[PBEsol] YLuSb (P4/nmm): density of states within about 0.2 eV of the Fermi level = 0.734 states/eV per atom, shear modulus (Hill average) = 41.12 GPa, Young's modulus (Hill average) = 103.2 GPa, elastic constant C11 = 109.4 GPa, elastic constant C12 = 58.09 GPa, elastic constant C13 = 36.27 GPa
[LDA] hexagonal Mn3Sn (P63/mmc): density of states within about 0.2 eV of the Fermi level = 0.915 states/eV per atom, spin polarisation near the Fermi level = -32.89 %, largest spin moment on one atom = 3.585 μB; vs experiment: ordered moment = 3 μB (hexagonal, AB-stacked breathing kagome, for Mn, neutron diffraction)
[LDA] LaO2 (Fm-3m, no. 225): density of states within about 0.2 eV of the Fermi level = 1.694 states/eV per atom, mean Fermi velocity = 1.838 10⁵ m/s
[r2SCAN] C2HfV2 (R-3m, no. 166), -3% [11-20] uniaxial strain: density of states within about 0.2 eV of the Fermi level = 0.330 states/eV per atom, energy relative to the unstrained cell = 13.61 meV/atom, uniaxial stress, positive in tension = -12.79 GPa